First-principles data

NaKNiF4 (space group I4mm), +2.4% biaxial strain in the (001) plane
functional: HSE03
remark: doubtful: the step to a band edge, which was taken from another method's bands, may not hold here
computed band gap: 5.24 eV

As$_{2}$CdGe (space group No. 39), -0.8% biaxial strain in the (100) plane
functional: r²SCAN
volume: 25.3 Å³ per atom

MgSe$_{2}$Zn (space group No. 227)
functional: PBEsol
electron effective mass: 0.22 electron masses

K$_{2}$NbO$_{6}$Ta (space group No. 160)
functional: PBE
density: 5.622 g/cm³
mean distance to the nearest neighbour: 2.099 Å
lattice constant a: 5.715 Å
lattice constant c: 14.04 Å
mean distance from the K site to its 6 nearest neighbours: 2.826 Å

CrO$_{12}$OsW$_{2}$ (space group No. 44)
functional: PBE
volume: 13.4 Å³ per atom

Al$_{4}$CuRh (space group No. 123), at 12 GPa
functional: MACE-MPA-0 (machine-learned potential)
volume: 15.3 Å³ per atom

Hf$_{4}$N$_{7}$NbZr$_{2}$ (space group No. 12)
functional: SCAN
density of states within about 0.4 eV of the Fermi level: 0.318 states/eV per atom

WSe3 (space group Pm-3m)
functional: PBE
density of states within about 0.2 eV of the Fermi level: 0.758 states/eV per atom
energy relative to the P4/ncc structure: 295.5 meV/atom

BaHfO$_{6}$SrTi (space group No. 47)
functional: PBEsol
formation energy: -3.37 eV per atom

Y3Sc3InN7 (space group R3m), +1.5% biaxial strain in the (0001) plane, other dimensions held
functional: r²SCAN
computed smallest direct gap: 1.366 eV

Ge$_{3}$Si (space group No. 156), +1.5% biaxial strain in the (0001) plane
functional: PBEsol0
computed smallest direct gap: 1.315 eV

nitratine (NNaO$_{3}$) (space group No. 167), +0.75% biaxial strain in the (11-20) plane
functional: PET-OMAD-S (machine-learned potential)
energy relative to the unstrained cell: 0.204 meV/atom
mean in-plane stress, positive in tension: 0.349 GPa

Cu2ZrBi2 (space group P-3m1)
functional: r²SCAN
density of states within about 0.2 eV of the Fermi level: 0.372 states/eV per atom

InN
functional: PET-MAD-S 1.6 (machine-learned potential)
elastic constant C44: 48.50 GPa
Poisson's ratio (Hill average): 0.327
Vickers hardness (empirical estimate): 8.240 GPa
longitudinal speed of sound in a polycrystal: 5.552 km/s
transverse speed of sound in a polycrystal: 2.816 km/s
elastic Debye temperature: 376.5 K
experiment: Knoop hardness 1140 kgf/mm² (wurtzite), Debye temperature 660 K (wurtzite, calorimetric, calorimetry); InN (P63mc): C44 55 GPa (film, grazing-incidence inelastic x-ray scattering)

B1 HfN
functional: PBE
remark: without LO-TO splitting
highest zone-center phonon: 490 cm⁻¹

Ba$_{2}$CuO$_{6}$W (space group No. 225), +3.6% shear strain between [110] and [001]
functional: PBEsol
remark: doubtful
magnetic moment: 0.10 μB per atom